r2SCAN+rVV10 with independent particles and HSE06's gap run on Mg2Li4ON2 (P3m1, trigonal) finished: electronic permittivity by independent particles = 3.99, spread of the onset of absorption between polarisations = 1.17 eV, limiting solar efficiency of a film 500 nm thick = 12.9 %, absorption coefficient at 589 nm = 0.00 per μm
r2SCAN with independent particles and r2SCAN's gap run on Al4Ga5Rb3 (I-4m2, tetragonal) finished: electronic permittivity by independent particles = 22.02, spread of the onset of absorption between polarisations = 0.02 eV
r2SCAN with independent particles and r2SCAN's gap run on PbCaCs2H6 (P4/mmm, tetragonal) finished: electronic permittivity by independent particles = 11.14, spread of the onset of absorption between polarisations = 1.89 eV
r2SCAN+rVV10 with independent particles and HSE06's gap run on β-zirconium chloronitride finished: electronic permittivity by independent particles = 5.33, Abbe number = 21.0, spread of the onset of absorption between polarisations = 0.25 eV, limiting solar efficiency of a film 500 nm thick = 0.7 %, absorption coefficient at 589 nm = 0.00 per μm; vs experiment: electronic permittivity = 5 (in the basal plane, optical reflectivity)
r2SCAN with independent particles and HSE06's gap run on RbTeO2F (P21/m, monoclinic) finished: electronic permittivity by independent particles = 2.88, Abbe number = 27.0, spread of the onset of absorption between polarisations = 0.66 eV, absorption coefficient at 589 nm = 0.00 per μm
r2SCAN+rVV10 with independent particles and HSE06's gap run on Zn2NaRb7O6 (P-1, triclinic) finished: electronic permittivity by independent particles = 3.07, Abbe number = 19.5, spread of the onset of absorption between polarisations = 0.69 eV, limiting solar efficiency of a film 500 nm thick = 2.5 %, absorption coefficient at 589 nm = 0.00 per μm
r2SCAN+rVV10 with independent particles and HSE06's gap run on NbNaTe2 (P63/mmc, hexagonal), gap: HSE06, wavelength: 1064, thickness: 500 finished: electronic permittivity by independent particles = 13.38
r2SCAN+rVV10 with independent particles and r2SCAN+rVV10's gap run on LiK2As (Cmcm, orthorhombic) finished: electronic permittivity by independent particles = 6.15, spread of the onset of absorption between polarisations = 0.07 eV
r2SCAN with independent particles and r2SCAN's gap run on CsGeSiH (P3m1) finished: electronic permittivity by independent particles = 8.73, spread of the onset of absorption between polarisations = 0.32 eV
r2SCAN+rVV10 with independent particles and HSE06's gap run on cubic double perovskite MoCaBa2O6 finished: electronic permittivity by independent particles = 4.61, Abbe number = 18.9, spread of the onset of absorption between polarisations = 0.00 eV, limiting solar efficiency of a film 500 nm thick = 0.3 %, absorption coefficient at 589 nm = 0.00 per μm
an independent-particle absorption spectrum (r2SCAN, shifted to HSE06's gap) run on Hg3GeF6 (Cmmm, orthorhombic) finished: electronic permittivity by independent particles = 4.20, calculated height of the onset of absorption above the band gap = 0.40 eV
r2SCAN+rVV10 with independent particles and HSE06's gap run on ZrBrCl (R3m, rhombohedral) finished: electronic permittivity by independent particles = 8.55, spread of the onset of absorption between polarisations = 0.11 eV, absorption coefficient at 589 nm = 16.79 per μm